Calculated properties

* ordered Ga0.5Al0.5N (R-3m), +2.4% axial strain in the [11-20] direction: PET-OMat-S (machine-learned potential) volume 9.2 Å³/atom
* SnMgN2 (I-42d), ε = +2% along [100], all other strain components zero: HSE06 calculated smallest direct gap 2.078 eV; vs measured: unstrained SnMgN2 (alloy, Fm-3m): band gap = 2.3 eV
* Au3HgTa4Zr4 (I4mm): LDA (remark: doubtful: it includes the strain energy of another functional's geometry) energy of formation -0.29 eV/atom
* Mn2Ni3Y (P6/mmm): MACE-MPA-0 (machine-learned potential) volume 14.8 Å³/atom
* KNO2 (Cm): PBEsol energy of formation -1.02 eV/atom; vs measured: formation enthalpy = -0.9592 eV/atom (monoclinic, 298 K)
* In2GaP2As (Cm): HSE06 mean electron mass 0.08 m_e
* RuSi (P21/c): HSE12s density of states within about 0.2 eV of the Fermi level 0.210 states/eV per atom
* VCoSi (F-43m): HSE06 calculated band gap 1.52 eV
* L12 Al3Ti (Pm-3m): SevenNet-l3i5 (machine-learned potential) volume 15.7 Å³/atom
* SnMnLi2Se4 (I-4), biaxially strained by -1.5% in the (001) plane: BLYP net moment 0.00 μB/atom
* NaCl-type BaO: HSE06@PBE calculated band gap 3.33 eV; vs measured: band gap = 4.2 eV (single crystal)
* Pt3SrO6 (Cmmm): r2SCAN volume 12.5 Å³/atom